Calculated properties

C replacing B in Nb<sub>3</sub>B<sub>2</sub> (P4/mbm, No. 127) (1/12 substitution) was studied in r2SCAN, where its unit-cell edge length a equals 6.187 Å, its length of lattice vector c equals 3.293 Å, its d<sub>avg</sub> (doped site to nearest atom) equals 1.786 Å and its relative change in mean atomic volume equals -0.557 %.

Within r2SCAN, RhRu<sub>11</sub> (Amm2, No. 38) is found to have a unit-cell edge length a of 8.530 Å, a lattice parameter b of 2.702 Å and a length of lattice vector c of 14.06 Å.

Within PBE, Pb replacing Ag (site 2 of 2) in Cu<sub>3</sub>Ag<sub>3</sub>N<sub>2</sub> (P-4m2, No. 115) (1/12 substitution) is found to have a unit-cell edge length a of 4.059 Å, a length of lattice vector c of 8.497 Å, an average nearest-neighbor distance at the 2-coordinate dopant site of 2.665 Å and a relative change in mean atomic volume of 2.401 %.

TiSiC2 (P3m1) was studied in PBEsol, where its unit-cell edge length a equals 3.241 Å and its length of lattice vector c equals 5.057 Å.

Within LDA, Ge2SiC (R3m) is found to have a unit-cell edge length a of 3.528 Å and a length of lattice vector c of 17.66 Å.

Within PBEsol, Ge replacing Si (next to 2 Si, 4 Ti and 3 Zr) in TiZrSi<sub>2</sub> (Pmn2<sub>1</sub>, No. 31) (25% Ge-doped) is found to have a unit-cell edge length a of 3.727 Å, a lattice parameter b of 6.734 Å, a length of lattice vector c of 5.161 Å, an average nearest-neighbor distance at the 9-coordinate dopant site of 2.671 Å and a relative change in mean atomic volume of 1.654 %.

A phosphorus-on-sulfur substitution (P<sub>S</sub>) in Hf2 S1 Se1 Te2 (Cm) (1 out of 6) was studied in PBE+D3(BJ), where its unit-cell edge length a equals 14.18 Å, its lattice parameter b equals 3.734 Å, its length of lattice vector c equals 6.539 Å, its average nearest-neighbor distance at the 3-coordinate dopant site equals 2.522 Å and its relative change in mean atomic volume equals -0.365 %.

Within PBE+D3(BJ), ZrSnS4 (P3m1) is found to have a unit-cell edge length a of 3.654 Å and a length of lattice vector c of 11.61 Å.

Within rev-vdW-DF2, V substituting for W in WMoSe4 (P-6m2) (1 in 4) is found to have a unit-cell edge length a of 3.310 Å, a length of lattice vector c of 12.92 Å, an average nearest-neighbor distance at the 6-coordinate dopant site of 2.496 Å and a relative change in mean atomic volume of -0.678 %.

layered LiTiO2 (R-3m) was studied in PBEsol, where its unit-cell edge length a equals 2.876 Å, its length of lattice vector c equals 14.81 Å, its density equals 4.077 g/cc, its average nearest-neighbor distance ⟨d<sub>NN</sub>⟩ equals 2.053 Å and its shortest interatomic contact equals 2.038 Å. In experiments on LiTiO2 (Fm-3m), the density is 3.8 g/cm³ (powder, cubic, disordered Li and Ti).

SnInAg<sub>6</sub> (P4/mmm, No. 123) was studied in r2SCAN, where its unit-cell edge length a equals 5.984 Å and its length of lattice vector c equals 4.157 Å.

Al<sub>2</sub>Ru (P4/mmm, No. 123) was studied in PBEsol, where its unit-cell edge length a equals 4.181 Å and its length of lattice vector c equals 2.839 Å.

Within PBEsol, S substituting for P in NbP (Fdd2) (under +0.75% of biaxial strain in the (110) plane, 25% S) is found to have a unit-cell edge length a of 4.656 Å, a lattice parameter b of 4.726 Å, a length of lattice vector c of 11.39 Å, an average nearest-neighbor distance at the 6-coordinate dopant site of 2.527 Å and a relative change in mean atomic volume of -0.429 %.

corundum-type indium sesquioxide was studied in PBEsol, where its unit-cell edge length a equals 5.517 Å, its length of lattice vector c equals 14.54 Å, its density equals 7.219 g/cc, its average nearest-neighbor distance ⟨d<sub>NN</sub>⟩ equals 2.132 Å and its mean separation ⟨d⟩ between indium and its 6 closest neighbors equals 2.196 Å. As measured, In2O3 (R-3c) has a = 5.487, c = 14.51 Å (α, corundum) and a density of 7.31 g/cm³ (rhombohedral, calculated from the unit cell).

Within r2SCAN, Te replacing Sb in SrLiSb (Pnma, No. 62) (1/8 substitution) is found to have a unit-cell edge length a of 8.023 Å, a lattice parameter b of 4.844 Å, a length of lattice vector c of 8.505 Å, an average nearest-neighbor distance at the 10-coordinate dopant site of 3.334 Å and a relative change in mean atomic volume of -0.255 %.

Na replacing Li in LiF<sub>2</sub>H (R-3m, No. 166) (1/16 substitution) was studied in PBE, where its unit-cell edge length a equals 3.077 Å, its length of lattice vector c equals 13.30 Å, its average nearest-neighbor distance at the 6-coordinate dopant site equals 2.254 Å and its relative change in mean atomic volume equals 2.597 %.

Ge replacing As in CuAu-I ordered GaInAs<sub>2</sub> (12.5% Ge-doped) was studied in PBE, where its unit-cell edge length a equals 4.207 Å, its length of lattice vector c equals 6.030 Å, its average nearest-neighbor distance at the 4-coordinate dopant site equals 2.559 Å and its relative change in mean atomic volume equals 0.165 %.

Within PBEsol, CoFeB<sub>2</sub> (P2<sub>1</sub>/m, No. 11) is found to have a unit-cell edge length a of 3.921 Å, a lattice parameter b of 3.003 Å, a length of lattice vector c of 5.182 Å and a lattice angle β of the conventional cell of 90.65 degrees.

Within PBEsol, Fe2Co3Ni3 (P4mm) is found to have a unit-cell edge length a of 3.486 Å and a length of lattice vector c of 6.951 Å.

MgSbF<sub>5</sub> (P2<sub>1</sub>/c, No. 14) was studied in PBE, where its unit-cell edge length a equals 5.642 Å, its lattice parameter b equals 10.16 Å, its length of lattice vector c equals 8.122 Å and its lattice angle β of the conventional cell equals 119.8 degrees.

Within PBEsol, Hf4SnGeSi2O16 (P-4m2) is found to have a unit-cell edge length a of 6.643 Å and a length of lattice vector c of 6.240 Å.

Within r²SCAN+D3(BJ), Cl substituting for S (next to 3 Zr) in ZrPtS2Se2 (P3m1) (1 in 8) is found to have a unit-cell edge length a of 3.656 Å, a length of lattice vector c of 11.40 Å, an average nearest-neighbor distance at the 3-coordinate dopant site of 2.675 Å and a relative change in mean atomic volume of 0.180 %.

spinel cadmium indate was studied in PBE, where its unit-cell edge length a equals 9.300 Å, its density equals 6.706 g/cc, its average nearest-neighbor distance ⟨d<sub>NN</sub>⟩ equals 2.212 Å and its mean separation ⟨d⟩ between cadmium and its 4 closest neighbors equals 2.224 Å. Measurements on it find a = 9.166 Å (diffraction) and a density of 6.92 g/cm³ (spinel, powder).

Within PBE, F replacing O (site 4 of 5) in silicon dioxide (C2, No. 5) (1/16 substitution) is found to have a unit-cell edge length a of 7.847 Å, a lattice parameter b of 12.13 Å, a length of lattice vector c of 5.067 Å, an average nearest-neighbor distance at the 2-coordinate dopant site of 1.841 Å and a relative change in mean atomic volume of 3.876 %.